Computed values

Calculations on TiNb₄Mo₅ (space group P4/mmm) with r²SCAN+rVV10+SOC (remark: doubtful: it includes the strain energy of another functional's geometry) yield a formation energy of -0.10 eV per atom. Calculations on rhombohedral holmium oxide fluoride with SevenNet-l3i5 (machine-learned potential) yield a formation energy of -3.93 eV per atom. As measured, it has a formation enthalpy of -1220 kJ/mol, or -4.21 eV/atom (powder, 298 K, oxide melt drop solution calorimetry). Calculations on monoclinic cobalt monogermanide with hybrid DFT (HSE06) (remark: doubtful: it includes the strain energy of another functional's geometry) yield a formation energy of 0.05 eV per atom. With BEEF-vdW, we obtain for Ti3Se3S2Te (space group Cm) a formation energy of -1.12 eV per atom. Calculations on TiNiCo6 (space group Fm-3m) with RPA@PBEsol (remark: doubtful: it includes the strain energy of another functional's geometry) yield a formation energy of -0.07 eV per atom. Calculations on Mg8PdAu2 (space group Immm) with PET-OMat-S (machine-learned potential) yield a formation energy of -0.42 eV per atom. Calculations on Ta₃V₃Pt₂ (space group R32) with DFT (r2SCAN) yield a formation energy of -0.45 eV per atom. Calculations on SrPdIn (space group Pnma) with hybrid DFT (HSE06) (remark: doubtful: it includes the strain energy of another functional's geometry) yield a formation energy of -0.76 eV per atom. Calculations on wurtzite indium monoantimonide (space group P6₃mc) with PET-OMat-S (machine-learned potential) yield a formation energy of -0.11 eV per atom. Measurements on InSb (F-43m) find a formation enthalpy of -31 kJ/mol (298 K, thermochemical tables). With BEEF-vdW, we obtain for CuNi₅Se₈ (space group F-43m) a formation energy of -0.24 eV per atom. Calculations on CaLa₂RhO₆ (space group R-3) with TM (remark: doubtful: it includes the strain energy of another functional's geometry) yield a formation energy of -2.65 eV per atom. Calculations on GaB2P3 (space group Imm2) with r²SCAN+SOC (remark: doubtful: it includes the strain energy of another functional's geometry) yield a formation energy of -0.34 eV per atom. With DFT (r2SCAN), we obtain for Pb₃CdS₂Te₂ (space group Pm) a formation energy of -0.55 eV per atom. With DFT-LDA, we obtain for CsRbCd₂SbAs (space group P1) (remark: doubtful: it includes the strain energy of another functional's geometry) a formation energy of -0.40 eV per atom. Calculations on Mg2VO4 (space group Fd-3m) with DFT (r2SCAN) yield a formation energy of -2.81 eV per atom. Calculations on Nb₆Co₅Rh (space group C2/m) with MACE-MPA-0 (machine-learned potential) yield a formation energy of -0.13 eV per atom.